With SevenNet-0 (machine-learned potential), we obtain for rhombohedral Mn₂PCl (space group R3̄m) (remark: not the ground state) an elastic constant C44 of 6.99 GPa, a Poisson's ratio (Hill average) of 0.409, a longitudinal speed of sound in a polycrystal of 4.431 km/s, a transverse speed of sound in a polycrystal of 1.739 km/s and an elastic Debye temperature of 223.7 K.
Calculations on Y2AlN3 (space group I4/mmm) with PET-OMat-S (machine-learned potential) yield an elastic constant C44 of 121.1 GPa.
With PET-MAD-S 1.6 (machine-learned potential), we obtain for trigonal ordered In₀.₅Al₀.₅P (space group P3m1) (on the lattice of InAlAs2) an elastic constant C44 of 31.13 GPa, a Poisson's ratio (Hill average) of 0.201, a longitudinal speed of sound in a polycrystal of 5.403 km/s, a transverse speed of sound in a polycrystal of 3.305 km/s and an elastic Debye temperature of 368.6 K.
With SCAN, we obtain for rocksalt TaN an elastic constant C44 of 45.34 GPa, a Poisson's ratio (Hill average) of 0.362, a longitudinal speed of sound in a polycrystal of 5.754 km/s, a transverse speed of sound in a polycrystal of 2.677 km/s and an elastic Debye temperature of 409.6 K.
With PBE+D3, we obtain for hexagonal InBNP (space group P6̄m2) (remark: doubtful) an elastic constant C44 of 3.95 GPa and a Poisson's ratio (Hill average) of 0.323.
Calculations on Ga4PAs2Sb (space group I-42m) with PET-OMAD-S (machine-learned potential) yield an elastic constant C44 of 51.79 GPa, a Poisson's ratio (Hill average) of 0.245, a Vickers hardness (empirical estimate) of 5.836 GPa, a longitudinal speed of sound in a polycrystal of 4.700 km/s, a transverse speed of sound in a polycrystal of 2.729 km/s and an elastic Debye temperature of 315.9 K.
With MACE-MPA-0 (machine-learned potential), we obtain for tetragonal HoCoCd₂Ga₃ (space group P4̄m2) an elastic constant C44 of 43.25 GPa, a Poisson's ratio (Hill average) of 0.280, a longitudinal speed of sound in a polycrystal of 3.955 km/s, a transverse speed of sound in a polycrystal of 2.185 km/s and an elastic Debye temperature of 269.4 K.
Calculations on CaF2-type AuIn₂ with r²SCAN yield an elastic constant C44 of 25.70 GPa, a Poisson's ratio (Hill average) of 0.354, a longitudinal speed of sound in a polycrystal of 3.154 km/s, a transverse speed of sound in a polycrystal of 1.500 km/s and an elastic Debye temperature of 175.0 K. In the lab, AuIn2 (Fm-3m) shows a Debye temperature of 187 K (CaF2 type, calorimetric, extrapolated to 0 K).
Calculations on trigonal GaAlNP (space group P3m1) with GGA-PBEsol (remark: doubtful) yield an elastic constant C44 of 41.04 GPa, a Poisson's ratio (Hill average) of 0.322, a Vickers hardness (empirical estimate) of 6.752 GPa, a longitudinal speed of sound in a polycrystal of 6.697 km/s, a transverse speed of sound in a polycrystal of 3.434 km/s and an elastic Debye temperature of 459.2 K.
Calculations on hexagonal Re₃As₂S₃ (space group P6̄2m) with PET-OMAD-S (machine-learned potential) yield an elastic constant C44 of 49.96 GPa.
Calculations on trigonal TiHf₂C₂N (space group P3m1) with MACE-MPA-0 (machine-learned potential) yield an elastic constant C44 of 178.6 GPa, a Poisson's ratio (Hill average) of 0.218, a longitudinal speed of sound in a polycrystal of 6.957 km/s, a transverse speed of sound in a polycrystal of 4.179 km/s and an elastic Debye temperature of 608.3 K.
Calculations on hexagonal-diamond Ge (space group P63/mmc) with GGA-PBEsol yield an elastic constant C44 of 38.53 GPa, a Poisson's ratio (Hill average) of 0.210, a Vickers hardness (empirical estimate) of 7.119 GPa, a longitudinal speed of sound in a polycrystal of 4.928 km/s, a transverse speed of sound in a polycrystal of 2.985 km/s and an elastic Debye temperature of 346.4 K. Experiment gives Ge (Fd-3m) a Poisson's ratio of 0.28, a Knoop hardness of 7.65 GPa and a longitudinal speed of sound of 5400 m/s (low frequency). Experiment gives Ge (cubic, Fd-3m) a transverse speed of sound of 3.2 km/s. Experiment gives Ge (diamond cubic, Fd-3m) a Debye temperature of 378 K (calorimetric, from low-temperature heat capacity).
Calculations on tetragonal ordered InP₀.₂₅As₀.₇₅ (space group I4̄2m) with GFN1-xTB (tight binding) yield an elastic constant C44 of 21.08 GPa, a Poisson's ratio (Hill average) of 0.368, a Vickers hardness (empirical estimate) of 2.455 GPa, a longitudinal speed of sound in a polycrystal of 3.807 km/s, a transverse speed of sound in a polycrystal of 1.740 km/s and an elastic Debye temperature of 193.1 K.
With DFT-LDA, we obtain for cubic Cu (space group Fm3̄m) an elastic constant C44 of 99.84 GPa. As measured, Cu (Fm-3m) has a C44 of 75.4 GPa (fcc).
Calculations on tetragonal Ba₃In₂O₆ (space group I4/mmm) with MACE-MPA-0 (machine-learned potential) yield an elastic constant C44 of 35.42 GPa, a Poisson's ratio (Hill average) of 0.319, a longitudinal speed of sound in a polycrystal of 4.602 km/s, a transverse speed of sound in a polycrystal of 2.370 km/s and an elastic Debye temperature of 301.0 K.
With PET-OMat-S+D3(BJ) (machine-learned potential), we obtain for trigonal ordered In₀.₇₅Ga₀.₂₅Se₀.₇₅S₀.₂₅ (space group P3m1) an elastic constant C44 of 8.53 GPa.
Calculations on tetragonal MnFe₂Ni₉ (space group P4/mmm) with SevenNet-l3i5 (machine-learned potential) yield an elastic constant C44 of 105.9 GPa, a Poisson's ratio (Hill average) of 0.307, a longitudinal speed of sound in a polycrystal of 5.611 km/s, a transverse speed of sound in a polycrystal of 2.962 km/s and an elastic Debye temperature of 441.9 K.
With PET-OMat-S (machine-learned potential), we obtain for wurtzite CdTe (space group P63mc) (started as wurtzite) an elastic constant C44 of 10.91 GPa, a Poisson's ratio (Hill average) of 0.326, a longitudinal speed of sound in a polycrystal of 2.995 km/s, a transverse speed of sound in a polycrystal of 1.522 km/s and an elastic Debye temperature of 153.2 K. In the lab, CdTe (F-43m) shows a Poisson's ratio of 0.4 and a longitudinal speed of sound of 3.08 km/s. In the lab, CdTe (sphalerite, F-43m) shows a Debye temperature of 164 K (0 K). In the lab, CdTe (zincblende, F-43m) shows a transverse speed of sound of 1.7 km/s (300 K).
With GGA-PBE, we obtain for Sn3SiC4 (space group P-43m) an elastic constant C44 of 129.6 GPa, a Poisson's ratio (Hill average) of 0.217, a Vickers hardness (empirical estimate) of 15.04 GPa, a longitudinal speed of sound in a polycrystal of 6.724 km/s, a transverse speed of sound in a polycrystal of 4.042 km/s and an elastic Debye temperature of 543.1 K.
Calculations on cubic ordered Ba₀.₇₅Ca₀.₂₅H₂ (space group Pm3̄m) with GGA-PBE yield an elastic constant C44 of 19.86 GPa, a Poisson's ratio (Hill average) of 0.235, a longitudinal speed of sound in a polycrystal of 4.129 km/s, a transverse speed of sound in a polycrystal of 2.430 km/s and an elastic Debye temperature of 300.6 K.
Calculations on cubic NiSi₂ (space group Fm3̄m) with GGA-PBE yield an elastic constant C44 of 69.62 GPa.
With PET-OMat-S (machine-learned potential), we obtain for tetragonal AuCuAs (space group P4/nmm) an elastic constant C44 of 6.04 GPa.
Calculations on rhombohedral Hf₂Mo₂CN₃ (space group R3̄m) with PET-MAD-S 1.6 (machine-learned potential) yield an elastic constant C44 of 153.9 GPa, a Poisson's ratio (Hill average) of 0.262, a longitudinal speed of sound in a polycrystal of 6.231 km/s, a transverse speed of sound in a polycrystal of 3.538 km/s and an elastic Debye temperature of 523.7 K.
With r²SCAN, we obtain for wurtzite InAs (space group P6₃mc) an elastic constant C44 of 23.29 GPa, a Poisson's ratio (Hill average) of 0.288, a Vickers hardness (empirical estimate) of 4.274 GPa, a longitudinal speed of sound in a polycrystal of 4.148 km/s, a transverse speed of sound in a polycrystal of 2.263 km/s and an elastic Debye temperature of 246.0 K. In the lab, InAs (F-43m) shows a Poisson's ratio of 0.28 (polycrystal), a Knoop hardness of 380 kgf/mm² (25 g load, orientation-dependent), a longitudinal speed of sound of 4.28 km/s, a transverse speed of sound of 2.35 km/s and a Debye temperature of 249 K (bulk value).
With vdW-DF-cx, we obtain for Cu3Au-type TaIr₃ an elastic constant C44 of 282.0 GPa, a Poisson's ratio (Hill average) of 0.239, a longitudinal speed of sound in a polycrystal of 5.577 km/s, a transverse speed of sound in a polycrystal of 3.266 km/s and an elastic Debye temperature of 439.6 K.
Calculations on InGa2AlS6 (space group R3) with MACE-MPA-0 (machine-learned potential) yield an elastic constant C44 of 12.73 GPa, a Poisson's ratio (Hill average) of 0.378, a longitudinal speed of sound in a polycrystal of 5.144 km/s, a transverse speed of sound in a polycrystal of 2.279 km/s and an elastic Debye temperature of 284.8 K.
With PET-OMat-S (machine-learned potential), we obtain for tetragonal Fe₂PtPd₉ (space group P4/mmm) an elastic constant C44 of 87.11 GPa.
Calculations on trigonal Ga₅AlAs₅Sb (space group P3m1) with GGA-PBEsol yield an elastic constant C44 of 31.06 GPa.
With PET-OMat-S (machine-learned potential), we obtain for tetragonal PtPdFe₂ (space group P4mm) an elastic constant C44 of 61.44 GPa, a Poisson's ratio (Hill average) of 0.400, a longitudinal speed of sound in a polycrystal of 4.162 km/s, a transverse speed of sound in a polycrystal of 1.697 km/s and an elastic Debye temperature of 238.1 K.
Calculations on trigonal ordered CdBeS₁.₅Te₀.₅ (space group P3m1) with GGA-PBE (remark: doubtful) yield an elastic constant C44 of 1.46 GPa and a Poisson's ratio (Hill average) of 0.449.
With PET-OMAD-S (machine-learned potential), we obtain for In3Al3N5P (space group P3m1) an elastic constant C44 of 17.84 GPa, a Poisson's ratio (Hill average) of 0.412, a Vickers hardness (empirical estimate) of 3.760 GPa, a longitudinal speed of sound in a polycrystal of 5.663 km/s, a transverse speed of sound in a polycrystal of 2.190 km/s and an elastic Debye temperature of 306.5 K.
With MACE-MPA-0 (machine-learned potential), we obtain for trigonal PbSi₃C₄ (space group P3m1) an elastic constant C44 of 74.70 GPa.